First-principles data

At the r2SCAN meta-GGA level, the (100) Nb2CN surface (#44) (7.5 Å thick film) shows a vacuum work function of 4.01 eV. At the DFT (PBEsol) level, Al6As4SbP (#21) (remark: doubtful) shows a m_e* of 0.23 m_e. At the DFT (PBE) level, a neutral gallium vacancy (V_Ga) in ScGaAl2P4 (#123) (biaxially strained by +3% in the (001) plane, cell of 32 atoms) shows a near-Fermi-level density of states (DOS, window half-width ≈ 0.4 eV) of 0.375 states/eV per atom. At the optB88-vdW level, a 2D sheet of TaWS4 (#51) (1-layer slab) shows a near-Fermi-level density of states (DOS, window half-width ≈ 0.2 eV) of 0.426 states/eV per atom. According to DFT (PBE), a neutral Zn vacancy in MgZnO2 (R-3m) (32-atom cell) has a net spin magnetic moment per cell of 2 μ_B and a maximum site-projected spin moment of 0.246 μ_B. At the DFT-LDA level, the (010) alpha-gallium surface (11.5 Å thick film) (remark: doubtful: it includes the strain energy of another functional's geometry) shows a surface energy of 1.16 J m⁻². Experiment gives Ga (Cmce) a mean surface energy of 0.767 J/m² (283 to 293 K). At the PBE+D3(BJ) level, a neutral sulfur vacancy (V_S) in MoSTe (#164) (-0.8% biaxial strain in the (0001) plane of the ordered structure, 24-atom supercell) (remark: doubtful) shows a net spin magnetic moment per cell of 0.124 μ_B and a maximum site-projected spin moment of 0.036 μ_B. At the DFT (PBEsol) level, a neutral silicon vacancy (V_Si) (next to 3 Ge and 1 Si) in ordered Ge0.25Si0.75 (#160) (biaxially strained by +1% in the (0001) plane ({111} in cubic notation), cell of 52 atoms, silicon-rich conditions) (remark: doubtful) shows a ΔE_f of 2.87 eV. According to SevenNet-l3i5 (machine-learned potential), Ba2CaHf2ZrO9 (#38) has a maximum zone-centre phonon frequency ω_max of the modelled cell of 774.0 cm⁻¹. According to PBE+D3(BJ), alpha-hafnium nitride bromide has a lattice parameter along the a axis of 3.553 Å, a lattice parameter b of 4.104 Å, a lattice parameter c of 8.624 Å, a ρ of 7.194 g/cm3, a mean nearest-neighbor separation of 2.326 Å and a mean spacing of neighbouring layers of 8.624 Å. In experiments on it, a = 3.561, b = 4.117, c = 8.644 Å (diffraction, on the paper's own axes). According to DFT (PBE), the (100) ordered Hf0.5Ti0.5O2 surface (#12) (15.1 Å thick film) has an E_vac − E_CBM of 3.74 eV. At the DFT (PBEsol) level, HfTiMo2Si4 (#12) shows a near-Fermi-level density of states (DOS, window half-width ≈ 0.2 eV) of 0.296 states/eV per atom. At the DFT (PBE) level, the (001) ordered Mg0.6Zn0.4O surface (#71) (22.7 Å thick film) shows a VBM depth below vacuum of 5.72 eV. According to PBE+D3(BJ), neutral antisite nitrogen on the aluminum sublattice (N_Al) in ordered Al0.75Ga0.25N (#221) (32-atom host supercell, chemical potentials taken from the elemental phases) (remark: doubtful: it includes the strain energy of another functional's geometry) has a ΔE_f of 9.04 eV. According to DFT (PBEsol), Al substituting for Si in TiSiC2 (R3m) (1 in 7) has a lattice parameter along the a axis of 3.187 Å, a lattice parameter c of 15.99 Å, an average distance from the dopant site to its 4 nearest neighbors of 2.042 Å and a lattice volume change on a per-atom basis of 1.171 %. According to DFT (PBEsol), the (001) surface of HfO2 (Pbca) (10.2 Å film) has a VBM depth below vacuum of 7.14 eV. According to DFT (PBEsol), Pt3Se4S2 (#146) (remark: doubtful) has a near-Fermi-level density of states (DOS, window half-width ≈ 0.4 eV) of 0.207 states/eV per atom. At the DFT (PBE) level, Y2TaNbO8 (Immm) shows a formation energy per atom of -3.09 eV atom⁻¹. According to revPBE+D3(BJ), a 2D sheet of beta-gallium(II) sulfide (3-layer) has a hole effective mass (harmonic mean over directions) of 4.850 m_e. At the revPBE+D3(BJ) level, a neutral copper vacancy (V_Cu) (site 2 of 4) in Mg3Cu5 (#21) (Mg-rich case, periodic cell with 32 atoms) (remark: doubtful: it includes the strain energy of another functional's geometry) shows a ΔE_f of 1.18 eV. At the r2SCAN+D3(BJ) level, a 2D sheet of BiSbSe3 (#160) (1-layer slab) shows a computed lowest direct band-gap energy E_dir of 1.282 eV. At the rev-vdW-DF2 level, the (11-20) surface of wurtzite InAs (P63mc) (8.7 Å film) shows a VBM depth below vacuum of 5.25 eV. Experiment gives InAs (F-43m) an ionisation energy of 5.31 eV (photothreshold). According to HSEsol, a 2D sheet of SnSe2 (tin diselenide) has a VBM depth below vacuum of 6.64 eV. According to DFT (PBE), the (11-20) CoPd surface (#166) (5.4 Å thick film) has a mean nearest-neighbor separation of 2.469 Å, a separation of the film's two opposite outermost atomic planes of 4.131 Å and a shortest nearest-neighbor distance of 2.374 Å.